DFT results

We ran PBEsol+DMFT on Y₂TiMoCSi₂ (Cm, #8) (Cm order with 100% unlike pairs) and found that its largest lasting moment of a d shell in the paramagnet is 0.141 μB, its largest instantaneous moment of a d shell is 1.724 μB and its mass enhancement of the quasiparticles is 1.089. When A15 Ta3Au (Pm-3n) (+2.4% uniaxial strain along [110], other dimensions held) is calculated with r2SCAN, the density of states within about 0.2 eV of the Fermi level is 1.362 states/eV per atom, the energy relative to the unstrained cell is 8.915 meV/atom and the uniaxial stress, positive in tension is 6.838 GPa. When V₄Pt₅Pd (P4/mmm, #123) is calculated with PBEsol, the energy of formation is -0.52 eV per atom. When Au4Mg3 (Immm) (on the lattice of Au4Ag3) is calculated with optB88-vdW, the calculated band gap is 0.00 eV. When W₂S₂SeTe (P3m1, #156) is calculated with r2SCAN+D3(BJ), the calculated smallest direct gap is 1.360 eV. When Ti₃S₄Te₂ (P3̄m1, #164) (-0.75% biaxial strain in the (0001) plane) is calculated with r2SCAN+D3(BJ), the volume is 21.4 Å³ per atom. When Ni2Ag3 (I4/mmm) is calculated with PBEsol, the volume is 14.1 Å³ per atom. We ran MACE-MPA-0 (machine-learned potential) on Zr₅B₄ (R3̄m, #166) (remark: without LO-TO splitting) and found that its top optical phonon is 459 cm⁻¹. We ran HSE06+D3(BJ) on C₄Te₆ (P2₁/c, #14) (remark: doubtful) and found that its hole mass (harmonic mean over directions) is 1.146 m_e. When SiC (Pnnm, #58) is calculated with HSE06, the calculated band gap is 1.64 eV. Experimentally, SiC (α (hexagonal), P63mc) has a band gap of 3.1 eV. When NiAu₃In (I4mm, #107) (at 10 GPa) is calculated with r2SCAN, the lattice constant a is 3.068 Å, the lattice constant c is 16.87 Å, the density is 15.99 g/cm³, the mean distance to the nearest neighbour is 2.700 Å, the shortest distance from In to its first shell of neighbours is 2.856 Å and the longest distance from In to its first shell of neighbours is 3.693 Å. When B2 TiPd (at 2.5 GPa) is calculated with r2SCAN, the lattice constant a is 3.142 Å, the density is 8.258 g/cm³, the mean distance to the nearest neighbour is 2.721 Å, the shortest distance from Ti to its first shell of neighbours is 2.721 Å, the longest distance from Ti to its first shell of neighbours is 2.721 Å and the change in volume is -1.431 %. When TiPd (Pm-3m) at ambient pressure is measured, a = 3.18 Å (diffraction). When Ir₄Co₄Si₃Ge (Pm, #6) is calculated with PBEsol, the density of states within about 0.4 eV of the Fermi level is 0.808 states/eV per atom, the spin polarisation near the Fermi level is -6.56 % and the largest spin moment on one atom is 0.493 μB. When YCu2GeP (I4mm) is calculated with LDA, the density of states within about 0.2 eV of the Fermi level is 0.465 states/eV per atom. When Ba₃Bi₂Se₇ (I4/mmm, #139) is calculated with PBEsol, the energy of formation is -0.99 eV per atom. We ran r2SCAN on PtPd₃Fe₄ (I4/mmm, #139) (spins alternating (100) planes) and found that its net moment is 0.00 μB per atom.